Q: What does HSE06 give for Cl6 Co1 In1 Tl1 (C2)?
A: The calculated least direct gap is 3.78 eV and the calculated band gap with spin-orbit coupling is 3.74 eV.

Task: estimate the HSE06 result for Ce1 Li3 Np2 S6 (C2/m).
Answer: calculated least direct gap 1.64 eV

Q: What does r2SCAN+rVV10 give for Cl6 Cs2 Li2 Sn1 (C2/m)?
A: The calculated least direct gap is 3.87 eV and the calculated band gap with spin-orbit coupling is 3.57 eV.

Task: estimate the HSE06 result for CsBeUSe3 (Cmcm).
Answer: calculated least direct gap 1.09 eV

Task: estimate the HSE06 result for Ga1 Te1 (C2/m).
Answer: calculated least direct gap 1.36 eV, calculated band gap with spin-orbit coupling 0.43 eV and calculated least direct gap with spin-orbit coupling 1.28 eV
As measured, Ga1 Te1 (P63/mmc) has a smallest direct gap of 1.45 eV (film, optical transmission). As measured, Ga1 Te1 (monoclinic, C2/m) has a band gap of 1.8 eV (direct).

Q: What does HSE06 give for Cs1 F4 Nd1 (P4/mmm) (remark: 4f levels left out)?
A: The calculated least direct gap is 7.94 eV.

Q: What does r2SCAN give for La2 O5 Pt1 Ra1 (P4/mbm)?
A: The calculated least direct gap is 3.07 eV and the calculated band gap with spin-orbit coupling is 2.64 eV.

Q: What does HSE06 give for Mo1 Se4 W1 (P-3m1)?
A: The calculated least direct gap is 1.65 eV, the calculated band gap with spin-orbit coupling is 1.31 eV and the calculated least direct gap with spin-orbit coupling is 1.38 eV.
Measurements on Mo0.5W0.5Se2 (monolayer, P63/mmc) find an optical gap of 1.57 eV (monolayer, 300 K, photoluminescence). Measurements on Mo1 Se4 W1 (alloy, P63/mmc) find a smallest direct gap of 1.6 eV (80 K, reflectance).

Q: What does HSE06 give for Br6 Rb1 Ru1 Zn1 (P312)?
A: The calculated least direct gap is 1.78 eV.

Q: What does HSE06 give for Cs5AgBi2 (R-3m)?
A: The calculated least direct gap is 1.49 eV, the calculated band gap with spin-orbit coupling is 0.78 eV and the calculated least direct gap with spin-orbit coupling is 1.11 eV.

Q: What does HSE06 give for O2 Pu2 S1 (P63/mmc)?
A: The calculated least direct gap is 1.82 eV.

Q: What does HSE06 give for Na2PbPa2O7 (Imm2)?
A: The calculated least direct gap is 5.02 eV, the calculated band gap with spin-orbit coupling is 4.02 eV and the calculated least direct gap with spin-orbit coupling is 4.36 eV.

Q: What does HSE06 give for Cu3 O4 Si1 (I-42m)?
A: The calculated least direct gap is 0.64 eV.

Q: What does HSE06 give for C14H10CdN12S2 (P21/c)?
A: The calculated least direct gap is 3.28 eV and the calculated band gap with spin-orbit coupling is 3.24 eV.

Q: What does HSE06 give for Ce1 Cs2 La1 S4 (P-3m1)?
A: The calculated least direct gap is 2.92 eV.

Task: estimate the HSE06 result for Bi4 Ge1 Te7 (P-3m1).
Answer: calculated least direct gap 0.95 eV and calculated band gap with spin-orbit coupling 0.00 eV
Experimentally, it has a band gap of 0.17 eV (layered, alternating Bi2Te3 quintuple and GeBi2Te4 septuple layers, PbBi4Te7 type, single crystal, 23 K, ARPES) and a band gap of 0.22 eV (0 K, intrinsic conductivity against temperature).